With PBEsol, we obtain for orthorhombic CrB a mean atomic volume of 8.1 A^3/atom. Experimentally, it has a volume of 8.50 Å³/atom (diffraction). Calculations on Au₂Pt₃ [R3̄m] (under +1.5% shear between [112̄0] and [0001]) with r2SCAN yield a mean NN distance of 2.803 Å, a minimum first-shell distance around Pt of 2.789 Å and a longest center-to-vertex distance in the Pt coordination polyhedron of 2.895 Å. With HISS, we obtain for C40 VSi₂ [P6₂22] (+2% isotropic strain within the (112̄0) plane) a calculated energy band gap of 0.00 eV. Experiment gives unstrained VSi2 (P6222) a band gap of 0 eV (a metal, no gap). With MS2, we obtain for CoRuTa [P6₃/mmc] (+3% strain along [0001], no Poisson relaxation) an electronic density of states near the Fermi level (within about 0.2 eV) of 0.583 states/eV per atom. Calculations on Pb2Sb2O4IBr [Pm] with SevenNet-0+D3(BJ) (machine-learned potential) (remark: doubtful: it relaxed to a cell whose proportions differ from the given one's by over 8%) yield an E_form of -1.30 eV per atom. Calculations on MnTiTe₄ [P3̄m1] (external pressure of 1 GPa) with r²SCAN+rVV10 yield a ΔV/V of -3.141 %. Calculations on L12 Pt₃Cr (+1.5% isotropic strain within the (110) plane) with PBEsol yield a softest optical mode frequency at q = 0 (negative if unstable) of 115.6 cm-1. Calculations on AlNiHf₄ [I422] with HSE06 yield a mean atomic volume of 19.1 A^3/atom. Calculations on ordered Cd₀.₅Hg₀.₂₅Zn₀.₂₅Te₀.₅Se₀.₂₅S₀.₂₅ [Pmm2] with PBEsol yield an E_form of -0.39 eV per atom. Calculations on InLaS₃ [Pnma] with PBEsol yield a mean atomic volume of 22.8 A^3/atom. With evGW0@r²SCAN, we obtain for SrMgAlNbO6 [F-43m] a median of the optical transition energies of 9.862 eV. With PBEsol+D3(BJ), we obtain for HgCdZnAsI₃ [Pm] (remark: doubtful: it includes the strain energy of another functional's geometry) a mixing enthalpy with respect to Pm Cd₂HgAsI₃ and Pm Zn₂HgAsI₃ of -4.911 meV per atom. Calculations on Mo₂W [P4/nmm] with OFR2 (remark: doubtful) yield an electronic density of states near the Fermi level (within about 0.2 eV) of 0.537 states/eV per atom. Calculations on TiLa₂BaO₆ [C2/m] with MACE-MPA-0+D3(BJ) (machine-learned potential) yield a mean atomic volume of 15.6 A^3/atom. With M06-2X, we obtain for CuBa₄LiC₂O₁₀ [I4̄2m] (uniaxial strain ε = -0.75% along [100]) a calculated smallest valence-to-conduction band gap at the same k-point of 6.556 eV. With SevenNet-l3i5 (machine-learned potential), we obtain for In₂CuSrGe [I4mm] (remark: without LO-TO splitting) a highest-frequency Γ mode without LO–TO splitting of 221 cm-1. Calculations on CsAgBr2 [P4/mmm] with PET-OMAD-S (machine-learned potential) yield a mean atomic volume of 35.3 A^3/atom. As measured, CsAgBr2 (Cmcm) has a volume of 33.86 Å³/atom (diffraction). Calculations on WNb₂TiN₄ [Pmm2] with rev-vdW-DF2 yield an electronic density of states near the Fermi level (within about 0.2 eV) of 0.205 states/eV per atom. Calculations on Nb3CN2 [P-62m] with PBEsol yield an electronic density of states near the Fermi level (within about 0.2 eV) of 0.425 states/eV per atom, a Voigt–Reuss–Hill shear modulus of 197.3 GPa, a VRH Young's modulus of 491.1 GPa, an elastic stiffness coefficient c11 of 556.9 GPa, an elastic stiffness coefficient c12 of 216.1 GPa and an elastic stiffness coefficient c13 of 135.2 GPa. Calculations on GeSi3C6 [Cm] with PBEsol yield a mean atomic volume of 9.7 A^3/atom. Calculations on CuAu-type InCuS₂ (+1% biaxial strain in (001), no Poisson relaxation) with r2SCAN yield a calculated energy band gap of 0.26 eV. As measured, unstrained InCuS2 (I-42d) has a band gap of 1.53 eV (bulk). With LDA, we obtain for NbHf₃C₄ [Pmmm] a mean atomic volume of 11.7 A^3/atom. Calculations on CO₂-I (external pressure of 6 GPa) with HSE06+D3 yield a calculated smallest valence-to-conduction band gap at the same k-point of 9.086 eV. Calculations on Ni₅Nb [Cmmm] with r2SCAN yield a mean atomic volume of 11.5 A^3/atom.